Calculated properties

[SevenNet-l3i5 (machine-learned potential)] SMoO₆ in P2₁/m: volume = 13.7 A^3/atom; vs experiment: SMoO6 (C2/c): volume = 14.08 Å³/atom (153 K, diffraction)
[PET-MAD-S 1.6 (machine-learned potential)] Hg₅Zn₃S₇Se in P3m1, -0.5% biaxial strain in the (11-20) plane: volume = 23.8 A^3/atom
[DFT-PBEsol] paraelectric lithium tantalate, at 16 GPa: volume = 9.8 A^3/atom; vs experiment: LiTaO3 (R3c) at ambient pressure: volume = 10.56 Å³/atom (diffraction)
[DFT-PBEsol] VSiC₂ in P6₃mc: volume = 10.8 A^3/atom
[DFT-PBEsol] In₃BP₄ in P-43m, at 0.5 GPa: volume = 21.0 A^3/atom
[DFT (LDA)] Zr-Ag-Sn compound ZrAg₅Sn₂ in Pmm2, +2% biaxial strain in the (100) plane: volume = 18.8 A^3/atom
[EAM (force field)] FePtPdNi in Cmmm, +0.75% biaxial strain in the (001) plane: volume = 12.9 A^3/atom
[DFT-r2SCAN] NbP (niobium phosphide) in I4₁md: volume = 16.1 A^3/atom
[DFT-r2SCAN] CdZnSSe in Pmm2: volume = 23.9 A^3/atom
[BLYP] Sr₂Ti₂Bi₂OF₂ in I4/mmm: volume = 21.8 A^3/atom
[Stillinger-Weber (force field)] Zn6S3SeTe2 in P3m1, -1.6% biaxial strain in the (0001) plane: volume = 23.0 A^3/atom
[DFT-PBE] ordered Sc₀.₇₅In₀.₂₅N in C2/m, +2.25% biaxial strain in the (001) plane: volume = 12.3 A^3/atom
[DFT-PBE] CaTa₂O₆ (calcium metatantalate) in P4₂/mnm, +1.6% biaxial strain in the (100) plane: volume = 13.1 A^3/atom; vs experiment: unstrained CaTa2O6 (Pnma): volume = 12.41 Å³/atom (diffraction)
[DFT-PBEsol] Fe₃Ni₃O₈ (iron nickel oxide) in Imm2 (remark: doubtful): volume = 9.4 A^3/atom
[PBEsol+D3] AlBN2 in P-4m2: volume = 8.1 A^3/atom
[SevenNet-0 (machine-learned potential)] ordered Si₂.₅Ge₀.₅P₄ in Pm, +3% biaxial strain in the (010) plane: volume = 22.2 A^3/atom